When tetragonal AlPS₄ in P4̄2c is calculated with r2SCAN+rVV10 and r2SCAN, the strongest Raman line is 426 cm-1, the strongest Raman line percent of area is 43, the strongest Raman line efficiency is 1000 ×10⁻⁹ per cm per sr, the total Raman efficiency is 2400 ×10⁻⁹ per cm per sr and the mean electronic permittivity is 4.14.
We ran r2SCAN on Heusler CuAuZn2 in Fm-3m and found that its strongest Raman line is 156 cm-1.
When InAlP2 in I-42d is calculated with r2SCAN, the strongest Raman line is 312 cm-1, the strongest Raman line percent of area is 49, the strongest Raman line efficiency is 970 ×10⁻⁹ per cm per sr, the total Raman efficiency is 2000 ×10⁻⁹ per cm per sr and the mean electronic permittivity is 8.36.
When InAs3O9 in Cc is calculated with r2SCAN, the strongest Raman line is 963 cm-1, the strongest Raman line percent of area is 15, the strongest Raman line efficiency is 94 ×10⁻⁹ per cm per sr, the total Raman efficiency is 610 ×10⁻⁹ per cm per sr and the mean electronic permittivity is 3.02.
When full-Heusler ScCo₂Sn is calculated with r2SCAN, the strongest Raman line is 187 cm-1.
We ran r2SCAN+rVV10 and r2SCAN on orthorhombic GeS₂ and found that its strongest Raman line is 339 cm-1, its strongest Raman line percent of area is 48, its strongest Raman line efficiency is 1800 ×10⁻⁹ per cm per sr, its total Raman efficiency is 3700 ×10⁻⁹ per cm per sr and its mean electronic permittivity is 4.84.
When monoclinic Bi₂O₂(SO₄) in C2/c is calculated with r2SCAN, the strongest Raman line is 75 cm-1, the strongest Raman line percent of area is 19, the strongest Raman line efficiency is 270 ×10⁻⁹ per cm per sr, the total Raman efficiency is 1400 ×10⁻⁹ per cm per sr and the mean electronic permittivity is 4.84.
When orthorhombic In₂TiO₅ in Pnma is calculated with r2SCAN, the strongest Raman line is 725 cm-1, the strongest Raman line percent of area is 17, the strongest Raman line efficiency is 220 ×10⁻⁹ per cm per sr, the total Raman efficiency is 1300 ×10⁻⁹ per cm per sr and the mean electronic permittivity is 4.97.
We ran r2SCAN+rVV10 and r2SCAN on orthorhombic ordered SnSe₀.₅S₀.₅ in Pmn2₁ and found that its strongest Raman line is 148 cm-1, its strongest Raman line percent of area is 20, its strongest Raman line efficiency is 22000 ×10⁻⁹ per cm per sr, its total Raman efficiency is 110000 ×10⁻⁹ per cm per sr and its mean electronic permittivity is 13.76.
We ran r2SCAN+rVV10 and r2SCAN on LaRhTe in F-43m and found that its strongest Raman line is 89 cm-1, its strongest Raman line percent of area is 97, its strongest Raman line efficiency is 42000 ×10⁻⁹ per cm per sr, its total Raman efficiency is 43000 ×10⁻⁹ per cm per sr and its mean electronic permittivity is 14.86.
When orthorhombic Al₅As₃S₃ in Pmm2 is calculated with r2SCAN, the strongest Raman line is 141 cm-1, the strongest Raman line percent of area is 52, the strongest Raman line efficiency is 810 ×10⁻⁹ per cm per sr, the total Raman efficiency is 1600 ×10⁻⁹ per cm per sr and the mean electronic permittivity is 6.05.
When tetragonal ordered Mg₀.₂₅Cd₀.₇₅Te in I4̄2m is calculated with r2SCAN+rVV10 and r2SCAN, the strongest Raman line is 56 cm-1, the strongest Raman line percent of area is 39, the strongest Raman line efficiency is 270 ×10⁻⁹ per cm per sr, the total Raman efficiency is 680 ×10⁻⁹ per cm per sr and the mean electronic permittivity is 6.67.
When tetragonal AgGaS₂ is calculated with r2SCAN, the strongest Raman line is 289 cm-1, the strongest Raman line percent of area is 60, the strongest Raman line efficiency is 2400 ×10⁻⁹ per cm per sr, the total Raman efficiency is 4000 ×10⁻⁹ per cm per sr and the mean electronic permittivity is 6.25. Measurements on AgGaS2 (I-42d) find an electronic permittivity of 5.7 (optical reflectivity).
We ran r2SCAN on langasite-type Sr₃Ga₃TaSi₂O₁₄ and found that its strongest Raman line is 601 cm-1, its strongest Raman line percent of area is 22, its strongest Raman line efficiency is 38 ×10⁻⁹ per cm per sr, its total Raman efficiency is 170 ×10⁻⁹ per cm per sr and its mean electronic permittivity is 3.23.
We ran r2SCAN on tetragonal AlVO₄ in I4̄ and found that its strongest Raman line is 1043 cm-1, its strongest Raman line percent of area is 43, its strongest Raman line efficiency is 130 ×10⁻⁹ per cm per sr, its total Raman efficiency is 290 ×10⁻⁹ per cm per sr and its mean electronic permittivity is 2.47.
We ran r2SCAN on tetragonal Zr₃GeO₈ in I4̄2m and found that its strongest Raman line is 332 cm-1, its strongest Raman line percent of area is 22, its strongest Raman line efficiency is 130 ×10⁻⁹ per cm per sr, its total Raman efficiency is 600 ×10⁻⁹ per cm per sr and its mean electronic permittivity is 4.78.
We ran r2SCAN on CdZnS2 in P-4m2 and found that its strongest Raman line is 70 cm-1, its strongest Raman line percent of area is 45, its strongest Raman line efficiency is 150 ×10⁻⁹ per cm per sr, its total Raman efficiency is 340 ×10⁻⁹ per cm per sr and its mean electronic permittivity is 5.50.
We ran r2SCAN on trigonal Mg₂ZnO₃ in P3̄m1 and found that its strongest Raman line is 346 cm-1, its strongest Raman line percent of area is 38, its strongest Raman line efficiency is 16 ×10⁻⁹ per cm per sr, its total Raman efficiency is 42 ×10⁻⁹ per cm per sr and its mean electronic permittivity is 3.46.
When trigonal Ca(SCN)₂·4H₂O in P3₂21 is calculated with r2SCAN+rVV10 and r2SCAN, the strongest Raman line is 124 cm-1, the strongest Raman line percent of area is 7, the strongest Raman line efficiency is 70 ×10⁻⁹ per cm per sr, the total Raman efficiency is 970 ×10⁻⁹ per cm per sr and the mean electronic permittivity is 2.68.
When SmRh3Si2 in P6/mmm is calculated with r2SCAN, the strongest Raman line is 336 cm-1.
When trigonal Sr₃Al₃NbSi₂O₁₄ in P321 is calculated with r2SCAN, the strongest Raman line is 551 cm-1, the strongest Raman line percent of area is 20, the strongest Raman line efficiency is 31 ×10⁻⁹ per cm per sr, the total Raman efficiency is 150 ×10⁻⁹ per cm per sr and the mean electronic permittivity is 3.11.
We ran r2SCAN on rhombohedral ordered Ga₀.₂₅Al₁.₇₅O₃ in R3̄ and found that its strongest Raman line is 758 cm-1, its strongest Raman line percent of area is 24, its strongest Raman line efficiency is 4.4 ×10⁻⁹ per cm per sr, its total Raman efficiency is 18 ×10⁻⁹ per cm per sr and its mean electronic permittivity is 3.16.
We ran r2SCAN on TiW3 in Fm-3m and found that its strongest Raman line is 158 cm-1.
We ran r2SCAN+rVV10 and r2SCAN on MgCd2ZnSe4 in I-4 and found that its strongest Raman line is 70 cm-1, its strongest Raman line percent of area is 38, its strongest Raman line efficiency is 170 ×10⁻⁹ per cm per sr, its total Raman efficiency is 450 ×10⁻⁹ per cm per sr and its mean electronic permittivity is 5.77.